First-principles data

| Formula | Space group | System | Functional | Result | expt. |
|---|---|---|---|---|---|
| SrMg<sub>2</sub>As<sub>2</sub>O<sub>8</sub> | No. 2 | at 600 kelvin | DFT-r2SCAN | phononic part of the thermal conductivity for heat flow along the crystallographic a axis 2.0 W/(m K); lattice thermal conductivity along the b axis 1.4 W/(m K); lattice thermal conductivity κ<sub>l</sub> in the c direction 1.5 W/(m K) | - |
| Be3N2 | Ia-3 | holes | r²SCAN with spin–orbit coupling | max. power factor/τ (T = 300 K) 23 ×10¹⁰ W/(m K² s); max. power factor/τ (T = 600 K) 59 ×10¹⁰ W/(m K² s); max. power factor/τ (T = 900 K) 89 ×10¹⁰ W/(m K² s) | - |
| BiSeI | Pnma | - | r²SCAN+rVV10 | calculated minimum direct band gap 1.84 eV; calculated E<sub>g</sub> (with SOC) 1.10 eV | band gap 1.32 eV (SbSI type); BiSeI (Pnma): smallest direct gap 1.39 eV (film, room-temperature photoluminescence peak) |
| NaCdPO<sub>4</sub> (sodium cadmium phosphate) | No. 62 | at 300 kelvin | DFT-r2SCAN | median heat-carrier MFP 21 nm; median heat-carrier speed 2.5 km s⁻¹; median phonon lifetime (heat-carrying modes) 6.5 ps | - |
| TiHf<sub>4</sub>C<sub>5</sub> | No. 87 | - | DFT-r2SCAN | dω/dP of the highest-frequency phonon 3.3 cm-1/GPa; Gruneisen parameter of the highest phonon mode 1.21; γ<sub>min</sub> for phonon modes with ω ≥ 50 cm-1 1.18; modulus of volume elasticity 245 GPa | - |
| PbZrO<sub>3</sub> (lead zirconate) | No. 99 | - | DFT-r2SCAN | NLO coefficient d<sub>powder</sub> 6.06 pm/V; largest nonlinear optical coefficient d with fundamental and second harmonic polarised in the same direction 7.17 pm/V; Miller's delta 0.065 pm/V | - |
| Sr3WO6 | P21/c | - | DFT-r2SCAN | mean on-site interatomic force constant (IFC) for Sr 125 N/m; mean on-site interatomic force constant (IFC) for W 575 N/m; mean on-site interatomic force constant (IFC) for O 184 N/m | - |
| CaZrS<sub>3</sub>O<sub>12</sub> | No. 161 | - | DFT-r2SCAN | mean on-site interatomic force constant (IFC) for Ca 154 N/m; mean on-site interatomic force constant (IFC) for Zr 382 N/m; mean on-site interatomic force constant (IFC) for S 1266 N/m; mean on-site interatomic force constant (IFC) for O 377 N/m | - |